| Crystal | Space group | System | Theory | Result | lab value |
|---|---|---|---|---|---|
| tetragonal BaFe2KO4 | I-4 | - | r²SCAN | formation energy -1.95 eV/atom | - |
| triclinic Mg2O12Zr5 | P1 | no spin | GGA-PBE | volume per atom 11.9 A^3/atom | - |
| orthorhombic HfNi2Zr | Amm2 | - | r²SCAN | volume per atom 16.3 A^3/atom | - |
| monoclinic KLaO6ReTi | C2/m | - | r²SCAN | net magnetization 0.00 μB/atom | - |
| monoclinic Cu3LiS2 | C2/m | - | r2SCAN+rVV10 | volume per atom 15.3 A^3/atom | - |
| orthorhombic Cl4CrLi2 | Imma | - | r2SCAN+U | crystallographic density D_x 2.41 g/cc; E_compound − E_competing phases 32 meV atom⁻¹ | - |
| tetragonal SeSn | P4/nmm | - | HSE06 | theoretical minimum direct band gap 0.37 eV | SeSn (orthorhombic layered Pmcn, Pnma): smallest direct gap = 1.05 eV (300 K, polarised white-light reflection/transmission) |
| monoclinic BHO4Zn2 | P21 | - | r²SCAN | formation energy -1.84 eV/atom | formation enthalpy = -3030 kJ/mol for Zn4B2H2O8 (powder, solution calorimetry in hydrochloric acid) |